Computed values

Task: estimate the PBEsol+D3(BJ) result for SrCO$_{3}$ (R3m).
Answer: lowest optical phonon at the zone centre (negative if imaginary) 186.9 cm⁻¹

Task: estimate the SOGGA result for titanium tin telluride (TiSnTe$_{4}$) (P222$_{1}$).
Answer: formation energy -0.32 eV per atom

Q: What does r2SCAN give for zirconium oxide (ZrO$_{2}$) (Pca2$_{1}$) ((010) in-plane biaxial strain of +1%)?
A: The lattice constant a is 5.340 Å, the lattice constant b is 5.039 Å, the lattice constant c is 5.148 Å, the density is 5.908 g/cm³, the mean distance to the nearest neighbour is 2.067 Å and the shortest distance from O to its first shell of neighbours is 2.035 Å.
Experimentally, ZrO2 (Pca21) has a = 5.26, b = 5.068, c = 5.077 Å (diffraction, on the paper's own axes). Experimentally, unstrained ZrO2 (monoclinic, P21/c) has a density of 5.65 g/cm³.

Task: estimate the PBEsol0 result for Ba$_{4}$N$_{2}$FI (R$\bar{3}$m).
Answer: elastic constant C33 76.60 GPa, elastic constant C44 22.48 GPa, Poisson's ratio (Hill average) 0.297, longitudinal speed of sound in a polycrystal 3.679 km/s, transverse speed of sound in a polycrystal 1.977 km/s and elastic Debye temperature 221.5 K

Q: What does PBEsol give for the Al-Ga compound AlGa (R$\bar{3}$m)?
A: The resistivity at 300 K is 5.2 μΩ cm.

Task: estimate the HSE06 result for V$_{2}$W$_{2}$Ge$_{3}$Si$_{5}$ (P4mm).
Answer: density of states within about 0.4 eV of the Fermi level 0.256 states/eV per atom

Q: What does LDA give for In$_{2}$SeBr$_{4}$ (I4/mmm)?
A: The volume is 30.3 Å³ per atom.

Q: What does MS1 give for Bi$_{2}$Al$_{5}$AsSe$_{3}$ (Pmm2)?
A: The formation energy is -0.47 eV per atom.

Q: What does r2SCAN+D3(BJ) give for hafnium selenide (HfSe$_{2}$) (R$\bar{3}$m) (at 2 GPa) (remark: doubtful: two programs disagree under rev-vdW-DF2)?
A: The calculated band gap is 0.50 eV.
Measurements on HfSe2 (CdI2-type layered hexagonal, P-3m1) at ambient pressure find a band gap of 1.22 eV (single crystal, 300 K, optical absorption).

Q: What does WC give for Ag$_{6}$TeSe$_{6}$ (R$\bar{3}$m) (remark: doubtful: it includes the strain energy of another functional's geometry)?
A: The formation energy is 0.05 eV per atom.

Q: What does r2SCANh give for Cd$_{4}$Hg$_{2}$SeTe$_{5}$ (P3m1)?
A: The calculated smallest direct gap is 0.813 eV.

Q: What does optPBE-vdW give for SnPb$_{3}$S$_{2}$Se$_{2}$ (Cmmm) (at 4 GPa)?
A: The lowest optical phonon at the zone centre (negative if imaginary) is -31.70 cm⁻¹.

Q: What does rMS-RPBEl give for the Mo-W compound Mo$_{4}$W$_{5}$ (P$\bar{3}$m1) (at the lattice parameters of Ta$_{4}$W$_{5}$)?
A: The density of states within about 0.2 eV of the Fermi level is 0.534 states/eV per atom.

Task: estimate the PET-OMat-S (machine-learned potential) result for the Al-Pd-Au compound AlPdAu$_{6}$ (I4/mmm).
Answer: shear modulus (Hill average) 15.70 GPa, Young's modulus (Hill average) 45.31 GPa, elastic constant C11 150.1 GPa, elastic constant C12 137.8 GPa, elastic constant C13 121.6 GPa and elastic constant C33 140.7 GPa

Q: What does PBEsol give for SnBaSeTe (Pmm2)?
A: The lowest optical phonon at the zone centre (negative if imaginary) is 19.50 cm⁻¹.

Q: What does RPA@r2SCAN give for Ir$_{3}$Si$_{2}$Al (P4/mmm)?
A: The formation energy is -0.53 eV per atom.

Task: estimate the PET-OMAD-S (machine-learned potential) result for Zr2C (P-31m).
Answer: lowest optical phonon at the zone centre (negative if imaginary) 132.8 cm⁻¹

Q: What does HSE06 give for Hf2ZrS6 (Cm) (+2% uniaxial strain along [100], other dimensions held)?
A: The calculated smallest direct gap is 1.973 eV, the energy relative to the unstrained cell is 3.624 meV/atom and the uniaxial stress, positive in tension is 2.500 GPa.

Q: What does LDA give for rock-salt CdS (Fm$\bar{3}$m)?
A: The volume is 19.0 Å³ per atom.
As measured, CdS (F-43m) has a volume of 24.81 Å³/atom (diffraction).

Q: What does r2SCAN give for Mg2GeO4 (Cmc21) (at 5 GPa)?
A: The lowest optical phonon at the zone centre (negative if imaginary) is 74.40 cm⁻¹, the mean electronic relative permittivity is 3.365 and the long-wavelength refractive index (mean over directions) is 1.834.
Experimentally, Mg2GeO4 (Fd-3m) at ambient pressure has a refractive index of 1.769 (powder, at 589 nm, grain immersion in white light).

Task: estimate the PBEsol+SOC result for francium cesium platinum hydride (Fr$_{3}$CsPt$_{2}$H$_{4}$) (Amm2).
Answer: calculated band gap 0.83 eV

Q: What does MACE-MPA-0 (machine-learned potential) give for MgAgZn (Imma)?
A: The shear modulus (Hill average) is 31.57 GPa, the Young's modulus (Hill average) is 81.96 GPa, the Poisson's ratio (Hill average) is 0.298, the longitudinal speed of sound in a polycrystal is 4.255 km/s, the transverse speed of sound in a polycrystal is 2.283 km/s and the elastic Debye temperature is 289.3 K.

Q: What does B3LYP give for Al$_{2}$Cs$_{2}$As$_{2}$S (C2/m) (at 2 GPa)?
A: The volume is 29.3 Å³ per atom.

Task: estimate the r2SCAN result for the W-Zn-Al compound WZnAl$_{2}$ (I$\bar{4}$m2) ((001) in-plane biaxial strain of -1%).
Answer: lowest optical phonon at the zone centre (negative if imaginary) 136.7 cm⁻¹

Task: estimate the r2SCAN result for strontium osmium oxide (Sr$_{2}$OsO$_{6}$) (P$\bar{3}$) (remark: doubtful).
Answer: hole mass (harmonic mean over directions) 1.917 m_e

Task: estimate the HSE06 result for β-Co$_{2}$As$_{2}$O$_{7}$ (at 10 GPa) (remark: doubtful: two programs disagree under PBEsol).
Answer: shortest distance from O to its first shell of neighbours 1.660 Å and longest distance from O to its first shell of neighbours 1.688 Å

Task: estimate the r2SCAN result for sodium lithium tin iodide (NaLiSn$_{2}$I$_{6}$) (R3) (remark: doubtful).
Answer: mean electron effective mass 0.54 electron masses

Task: estimate the PET-MAD-S 1.6 (machine-learned potential) result for strontium calcium tin selenide (Sr$_{2}$CaSnSe$_{4}$) (P2/m).
Answer: elastic Debye temperature 276.8 K

Q: What does r2SCAN give for Cd5Se3Te2 (R3m)?
A: The formation energy is -0.67 eV per atom.

Task: estimate the LDA result for SnHgCu$_{2}$SeTe$_{3}$ (Cm) (remark: doubtful: it includes the strain energy of another functional's geometry).
Answer: formation energy -0.15 eV per atom

Q: What does EV93 give for LiS (P-6m2)?
A: The calculated band gap is 0.48 eV.

Q: What does PET-OMat-S (machine-learned potential) give for Ga$_{2}$AlLa$_{3}$Ca$_{3}$Si$_{3}$ (C2)?
A: The lowest optical phonon at the zone centre (negative if imaginary) is 84.28 cm⁻¹.